{"compound": "K4Au2O", "space_group": "I4/mmm", "method": "HSE06", "calculated least direct gap [eV]": 1.78, "density [g/cm³]": 4.01, "energy above competing phases [meV/atom]": 5}
{"compound": "strontium gallium tantalate (Sr2GaTaO6)", "space_group": "R-3", "method": "HSE06", "calculated least direct gap [eV]": 5.79, "density [g/cm³]": 7.08, "energy above competing phases [meV/atom]": -15}
{"compound": "AgPbF6", "space_group": "P-1", "method": "HSE06", "calculated least direct gap [eV]": 2.77, "density [g/cm³]": 5.14, "energy above competing phases [meV/atom]": -28}
{"compound": "CsZnSb", "space_group": "P63/mmc", "method": "HSEsol", "calculated least direct gap [eV]": 1.17, "density [g/cm³]": 5.01, "energy above competing phases [meV/atom]": -72}
{"compound": "Rb2Ag2SiTe4", "space_group": "Ibam", "method": "HSE06", "calculated least direct gap [eV]": 1.74}
{"compound": "beryllium oxide (BeO)", "space_group": "P63/mmc", "method": "r2SCAN+rVV10", "calculated least direct gap [eV]": 7.12, "measured": "BeO (wurtzite, P63mc): band gap = 10.6 eV"}
{"compound": "Ag2PdBr6", "space_group": "Fddd", "method": "HSE06", "calculated least direct gap [eV]": 0.60}
{"compound": "KCuSe", "space_group": "P-6m2", "method": "HSE06", "calculated least direct gap [eV]": 1.45}
{"compound": "CsYCdS3", "space_group": "R3m", "method": "HSE06", "calculated least direct gap [eV]": 3.26}
{"compound": "Cs4Ra2SnAs4", "space_group": "Cc", "method": "HSE06", "calculated least direct gap [eV]": 1.04, "calculated band gap with spin-orbit coupling [eV]": 1.03}
{"compound": "Cs2PdS2", "space_group": "Immm", "method": "HSE06", "calculated least direct gap [eV]": 2.66}
{"compound": "Pb2(SeO3)(SeO4)", "space_group": "P21/m", "method": "r2SCANh", "calculated least direct gap [eV]": 4.33, "calculated band gap with spin-orbit coupling [eV]": 4.01, "density [g/cm³]": 6.59, "energy above competing phases [meV/atom]": 26, "measured": "Pb2(SeO3)(SeO4) (orthorhombic): band gap = 3.49 eV (single crystal), density = 6.454 g/cm³ (X-ray density)"}
{"compound": "Rb2NaLaP2", "space_group": "Ibam", "method": "HSE06", "calculated least direct gap [eV]": 1.85}
{"compound": "NaZnP", "space_group": "P63/mmc", "method": "HSEsol", "calculated least direct gap [eV]": 1.92, "density [g/cm³]": 3.35, "energy above competing phases [meV/atom]": -91}
{"compound": "KNaCl2", "space_group": "I41/amd", "method": "HSE06", "calculated least direct gap [eV]": 6.45}
{"compound": "CdBeTe2", "space_group": "Pna21", "method": "HSE06", "calculated least direct gap [eV]": 2.68}
{"compound": "Ac4Te5Se", "space_group": "P21/m", "method": "HSE06", "calculated least direct gap [eV]": 1.01}
{"compound": "lead sesquioxide (Pb2O3)", "space_group": "P21/c", "method": "r²SCAN", "calculated least direct gap [eV]": 1.53}
{"compound": "HfW2O8", "space_group": "C2/m", "method": "HSE06", "calculated least direct gap [eV]": 4.76, "density [g/cm³]": 5.98, "energy above competing phases [meV/atom]": 7}
{"compound": "thallium(I) oxide (Tl2O)", "space_group": "R-3m", "method": "HSE06", "calculated least direct gap [eV]": 0.92}
{"compound": "Tl2CdSnTe4", "space_group": "I-42m", "method": "HSE06", "calculated least direct gap [eV]": 0.91}
{"compound": "SrReO3N", "space_group": "P41", "method": "HSE06", "calculated least direct gap [eV]": 4.48, "calculated band gap with spin-orbit coupling [eV]": 4.43, "density [g/cm³]": 6.14, "energy above competing phases [meV/atom]": 15}
{"compound": "W3Mo2Te6Cl6", "space_group": "P31m", "method": "r2SCAN+rVV10", "calculated least direct gap [eV]": 0.85}
{"compound": "Bi2TeO6", "space_group": "P21/c", "method": "HSE06", "calculated least direct gap [eV]": 3.05}